DFT results

r2SCAN run on V2Mo2C3 (C2/m) finished: net magnetic moment = 0.00 μB/atom
r2SCAN run on LiCuO (#139) finished: density = 4.27 g/cm³, cohesive energy = 4.07 eV/atom
r2SCAN+rVV10 run on ReGaSi (#43) finished: bulk modulus = 230 GPa
r2SCAN run on Na3VO4 (#62) finished: volume = 14.3 Å³/atom
r2SCAN run on KSm63 (#225) (remark: 4f moments left out) finished: net magnetic moment = 0.00 μB/atom
r2SCAN run on PtSO4 (Im-3m) finished: calculated band gap = 0.98 eV
HSE06 run on KLiMgSiTe4 (I-4) finished: calculated least direct gap = 2.14 eV, calculated band gap with spin-orbit coupling = 2.02 eV, density = 3.86 g/cm³, energy above competing phases = 20 meV/atom
RPBE run on RhPtP (100) surface (#216) finished: adsorption energy of S by RPBE = -0.97 eV
HSEsol run on BeAl2O4 (Fd-3m) finished: formation energy = -3.14 eV/atom; vs measured: BeAl2O4 (Pnma): formation enthalpy -2301 kJ/mol (298 K, Kubaschewski's thermochemical tables)
r2SCAN run on AlMoO4 (C2/m) finished: density = 5.26 g/cm³, energy above competing phases = 1 meV/atom, cohesive energy = 6.04 eV/atom
r2SCAN run on Pb3SiO5 (#4) finished: density = 8.19 g/cm³, energy above competing phases = 5 meV/atom, cohesive energy = 4.90 eV/atom
PBEsol run on KTlSO4 (#62) finished: formation energy = -1.64 eV/atom